compound  symmetry  system  observed  method  computed band gap [eV]
3C-SiC  F-43m, #216  -  band gap 2.2 eV (β (cubic, diamond-type))  HSE03  2.05
Ag1 Al2 Cu1 S2 Se2  P1, #1  -  -  PW91  1.16
ferroelectric orthorhombic HfO₂(100) surface  -  10.5 Å thick film  bulk HfO2 (P21/c): band gap 5.9 eV  HSE06@PBE  3.58
Ge3 Si2 Sn1  Imm2, #44  -  -  LDA  0.17
Nb1 O5 Ta1(010) surface  Cm, #8  7.7 Å thick film  -  GGA-PBE  2.51
Li2HfO3  C2/m  (100) surface, 18.7 Å film  -  GGA-PBEsol  3.99
Pb3 S1 Se2(100) surface  Immm, #71  8.5 Å thick film  -  HSE  1.67
WSSe  R3m  sheet, 1 layer  WSSe (R3m): optical gap 1.84 eV (film, 1 layer, photoluminescence band centre)  HSE06@PBE  2.37
ordered Ge₀.₂Si₀.₈C  R3m, #160  -  -  GGA-PBEsol  1.62
Hg1 P4(010) surface  P2₁/c, #14  7.8 Å thick film  -  r2SCAN+rVV10  0.61
ordered Zr₀.₅Ti₀.₅O₂  C2/m, #12  -  Zr0.5Ti0.5O2 (alloy, Pbcn): band gap 3.65 eV (diffuse reflectance at room temperature)  r²SCAN  3.78
Co1 Nb2 Ru3 Ti2  Fmmm, #69  -  -  WC  0.00
Bi1 Sb1 Te3  P2/m, #10  nanosheet, N = 2 layers  -  PBE+D3  0.45
wurtzite CuCl(11-20) surface  -  7.7 Å thick film  bulk CuCl (F-43m): band gap 3.3 eV (at the zone centre)  PBE+D3  1.42
Cd2 I1 P1(11-20) surface  P3m1, #156  4.3 Å thick film  -  PBE0@PBE  3.75
Au1 Bi1 Cu1  P4/nmm, #129  -  -  GGA-PBE  0.00